DFT results

GdNdO2 in R-3m, No. 166 | DFT (PBEsol) | V/N 14.6 Å^3/atom
NbMoSe3Te in P-3m1 | r²SCAN+rVV10 | lattice constant a 3.437 Å | c 26.62 Å
NaSrVF6 in P312, neutral Na interstitial, 27-atom cell, from the pure elements | DFT (PBEsol) | E_f -0.70 eV
CeIr2Sn2 in P4/nmm, No. 129 | DFT (PBEsol) | V/N 21.0 Å^3/atom; vs measured: volume = 20.33 Å³/atom (diffraction)
Fr2TaOCl5(100) surface in I4mm, No. 107, 7.1 Å film | HSE06 hybrid DFT | surface formation energy 0.07 J/m^2
Pb3S2Se in C2/c, No. 15, arsenic replacing selenium, 1 in 6 | DFT (PBEsol) (remark: doubtful) | substitutional energy 1.29 eV
K3Na3Nb8P5O35 in R32, No. 155, chlorine replacing oxygen (site 6 of 7), 1 in 35 | HISS (remark: doubtful: the average over energy may be far from the value at the Fermi level itself, and can even change the other way) | average DOS within approximately ±0.4 eV of the Fermi level 0.109 states/eV per atom
SrCoO6At in P312, (11-20) surface, 5.2 Å film | HSE06 hybrid DFT | surface formation energy 0.86 J/m^2
LaCu3S3 in R-3, No. 148, nitrogen replacing sulfur, 1 in 12 | DFT (PBEsol) | computed maximum gap around the Fermi energy 1.117 eV | computed energy separation between the highest filled and lowest empty states 0.000 eV
magnesium germanium diphosphide (MgGeP2) in I-42d, No. 122, platinum replacing magnesium, 1 in 8 | r²SCAN-L | substitutional energy 1.38 eV
Ti4GeSi(101) surface in P4/mcc, No. 124, 9.6 Å film | HSE06 hybrid DFT (remark: doubtful: it includes the strain energy of another functional's geometry) | surface formation energy 2.18 J/m^2
Sr4SbP2 in I-42d, No. 122, neutral phosphorus-on-antimony antisite, 28-atom cell | DFT (PBEsol) | average DOS within approximately ±0.4 eV of the Fermi level 0.773 states/eV per atom